First-principles data

Compound  Space group  Case  Method  Remark  Result  measured
tetragonal BeGeAs2  I-42d, no. 122  -  r2SCAN  -  V/N 19.8 Å³/atom  -
monoclinic MgPdIn3  P21/c, no. 14  -  r2SCAN+rVV10  -  net magnetization 0.00 Bohr magnetons per atom  -
monoclinic Zn3Te2Se  Cc, no. 9  -  r2SCAN  -  modulus of rigidity 27 GPa; Young's modulus 69 GPa  -
cubic MnIr7  Fm-3m, no. 225  -  r2SCAN+rVV10  -  V/N 14.0 Å³/atom  -
monoclinic SnW2O8  P2/c, no. 13  -  HSE06  -  V/N 12.3 Å³/atom  -
Sr4Zr3TiO12  P21  (011) surface  r2SCAN  -  surface energy σ 1.29 J m-2  -
monoclinic Y2Ta3Si4  P21/c, no. 14  -  r2SCAN  -  density 8.65 g cm⁻³; energy above the convex hull of competing phases -43 meV atom⁻¹; cohesive energy 6.45 eV per atom; Fermi-level density of states 0.42 per eV per atom  -
orthorhombic Ho3Pt4Al4  Immm, no. 71  -  r2SCAN+rVV10  -  elongation of the Wulff shape 1; flatness of the equilibrium crystal habit 1.123; largest {hkl} Wulff area fraction 28 %; surface energy weighted by Wulff facet area fractions 1.66 J m-2; 5 nm particle formation energy -0.980 eV per atom; equilibrium crystal shape (ECS) sphericity Ψ 0.96  -
monoclinic Ca3AgV4(PO4)8  C2/m, no. 12  -  r2SCAN+U  -  density 3.45 g cm⁻³; energy above the convex hull of competing phases 19 meV atom⁻¹  -
Ca7V3N9  P21/m  -  r2SCAN  -  density 3.46 g cm⁻³; energy above the convex hull of competing phases 28 meV atom⁻¹; cohesive energy 5.10 eV per atom  -
Ta8Os  I4/mmm  (110) surface  r2SCAN  on the Ta2Os side of (110), nearest to Ta  r2SCAN activation energy for dissociation of adsorbed H2 0.01 eV; adsorption energy ΔE_ads of H2 dissociated into neighboring fragments, calculated with r2SCAN -2.27 eV; transition-state energy E_TS for dissociative adsorption of H2 (r²SCAN) -0.25 eV  -
ScNbO4  Cmc21  -  HSE06  -  computed energy gap 4.56 eV  ScNbO4 (P2/c): optical gap 4.8 eV (from a fit with excitons, not a Tauc plot, at room temperature, by diffuse reflectance, on a powder)
tetragonal Ti4AlGe7  I-4m2, no. 119  -  r2SCAN+rVV10  -  modulus of rigidity 91 GPa; Young's modulus 219 GPa  -
NbAs  I41md  -  r2SCAN+rVV10  -  computed energy gap 0.00 eV  band gap 0 eV (a metal, no gap)
(1 1 0) orthorhombic LiAlZrO4 surface  Imma, no. 74  -  r2SCAN  -  surface energy σ 1.04 J m-2  -
(0 0 1) orthorhombic YPd4Si2 surface  Pnma, no. 62  -  r2SCAN  -  work function φ 3.81 eV  -